{"formula": "ordered Mg0.75Cd0.25O", "sg": "Pmm2, #25", "xc": "DFT (PBEsol)", "incompressibility [GPa]": 125}
{"formula": "YNiSb", "sg": "P63/mmc, #194", "xc": "HSE06 hybrid DFT", "cell volume per atom [Å3/atom]": 20.8, "experimental value": "YNiSb (F-43m): volume 20.96 Å³/atom (diffraction)"}
{"formula": "ordered Si0.5Ge0.5", "sg": "Pmna, #53", "xc": "PET-OMat-S (machine-learned potential)", "cell volume per atom [Å3/atom]": 22.0}
{"formula": "YInS2", "sg": "R-3m, #166", "xc": "HSE06 hybrid DFT", "computed bandgap energy [eV]": 1.53}
{"formula": "Zr2ZnSi", "sg": "P4/mmm, #123", "xc": "MACE-MPA-0 (machine-learned potential)", "incompressibility [GPa]": 107}
{"formula": "LaGaSe2", "sg": "P21, #4", "xc": "PET-MAD-S 1.6 (machine-learned potential)", "formation energy from the elements [eV atom⁻¹]": -1.53}
{"formula": "AlB2-type zirconium diboride", "sg": "P6/mmm, #191", "xc": "r2SCAN meta-GGA", "average DOS within approximately ±0.2 eV of the Fermi level [states/eV per atom]": 0.104, "unscreened plasma energy averaged over polarisation directions [eV]": 4.546, "ħω_p,ab [eV]": 4.598, "ħω_p,c [eV]": 4.441, "mean ρ_0 × λ over crystal directions [10⁻¹⁶ Ω m²]": 22.79, "in-plane ρλ product [10⁻¹⁶ Ω m²]": 22.24}
{"formula": "ordered Cd0.6Hg0.4S", "sg": "R3m, #160", "case": "under uniaxial strain of -2% in the [0001] direction", "xc": "r2SCAN meta-GGA", "total energy per atom referenced to zero strain [meV per atom]": 2.030, "stress along the uniaxial loading direction (positive for tension) [GPa]": -1.251}
{"formula": "NbCo2Cu", "sg": "P4/mmm, #123", "xc": "RPA@r2SCAN", "formation energy from the elements [eV atom⁻¹]": -0.01}
{"formula": "Ti6NbAlC4", "sg": "P-6m2, #187", "xc": "DFT (PBEsol)", "computed bandgap energy [eV]": 0.00}
{"formula": "rhombohedral perovskite potassium niobate", "case": "under uniaxial strain of +1.5% in the [1-100] direction", "xc": "HSE06 hybrid DFT", "computed E_g^dir [eV]": 4.374}
{"formula": "NaZnAsO4 (sodium zinc arsenate)", "sg": "I-4, #82", "case": "under uniaxial strain of -1% in the [100] direction", "xc": "SevenNet-l3i5 (machine-learned potential)", "total energy per atom referenced to zero strain [meV per atom]": 0.176, "stress along the uniaxial loading direction (positive for tension) [GPa]": -0.366}